1. trigonal Cs₂AgRhCl₆ (space group P3̄m1, No. 164): DFT-PBEsol volume per atom 28.6 Å3/atom
2. monoclinic Nb₃VC₂Si₂ (space group Pm, No. 6): r2SCAN+D3(BJ) volume per atom 13.2 Å3/atom
3. rhombohedral lead hafnate (space group R3m, No. 160), 10 GPa: PET-MAD-S 1.6 (machine-learned potential) volume per atom 13.5 Å3/atom; vs observed: PbHfO3 (Pbam) at ambient pressure: volume = 13.97 Å³/atom (diffraction)
4. tetragonal RbKHgO₂ (space group I4mm, No. 107): PET-MAD-S 1.6 (machine-learned potential) volume per atom 22.9 Å3/atom
5. tetragonal CaCoRuGe₂ (space group I4̄m2, No. 119): HISS volume per atom 16.9 Å3/atom
6. cubic PtIn₂ (space group Fm3̄m, No. 225), -1.2% (111) biaxial strain: hybrid DFT (HSE06) volume per atom 21.6 Å3/atom; vs observed: unstrained PtIn2 (Fm-3m): volume = 21.48 Å³/atom (diffraction)
7. trigonal Ca₃Cu₂Zn₂P₄ (space group P3̄m1, No. 164): PET-MAD-S 1.6 (machine-learned potential) volume per atom 18.6 Å3/atom; vs observed: volume = 18.71 Å³/atom (diffraction)
8. Ir2CuZn (space group C2/m): DFT-PBEsol volume per atom 13.3 Å3/atom
9. trigonal Ga₂AlP₂As (space group P3m1, No. 156), +2.4% (0001) biaxial strain: PBEsol+D3(BJ) volume per atom 21.6 Å3/atom
10. antiperovskite Co₃ZnC: hybrid DFT (HSE06) (remark: doubtful) volume per atom 11.1 Å3/atom
11. orthorhombic BeHg₃S₂Se₂ (space group Fmm2, No. 42), -2% (001) biaxial strain: SevenNet-0+D3(BJ) (machine-learned potential) volume per atom 23.5 Å3/atom
12. cubic aluminum niobate (space group F4̄3m, No. 216): DFT-PBEsol volume per atom 23.7 Å3/atom
13. tetragonal CsAgPo (space group P4/nmm, No. 129): PBEsol+D3(BJ)-ATM+SOC volume per atom 34.0 Å3/atom
14. cubic NiSiGe (space group F4̄3m, No. 216): PET-OMat-S (machine-learned potential) volume per atom 14.5 Å3/atom
15. tetragonal MgAg₂SnSe₄ (space group I4̄2m, No. 121), +0.5% (100) biaxial strain: HSEsol volume per atom 26.7 Å3/atom
16. monoclinic WTlOIBr₃ (space group Cm, No. 8): rVV10 volume per atom 27.8 Å3/atom
17. tetragonal AgAu (space group P4/nmm, No. 129): DFT-PBEsol volume per atom 16.8 Å3/atom
18. full-Heusler Co₂FeAl, -1% (001) biaxial strain: DFT (r2SCAN) volume per atom 11.2 Å3/atom
19. trigonal TiWS₂Te₂ (space group P3m1, No. 156): optB88-vdW volume per atom 22.8 Å3/atom
20. BC8 silicon, +1.5% (110) biaxial strain: PET-OMat-S (machine-learned potential) volume per atom 18.8 Å3/atom; vs observed: unstrained Si (Ia-3): volume = 18.26 Å³/atom (diffraction)
21. BeCd2Te3 (space group P3m1): DFT-PBEsol volume per atom 30.0 Å3/atom
22. tetragonal lithium thioantimonate (space group I4̄2m, No. 121): DFT-PBEsol volume per atom 21.4 Å3/atom
23. Y3CuAl3Sn2 (space group P-62m): MACE-MPA-0 (machine-learned potential) volume per atom 22.1 Å3/atom
24. orthorhombic YMoN₃ (space group Ama2, No. 40): DFT (LDA) volume per atom 14.0 Å3/atom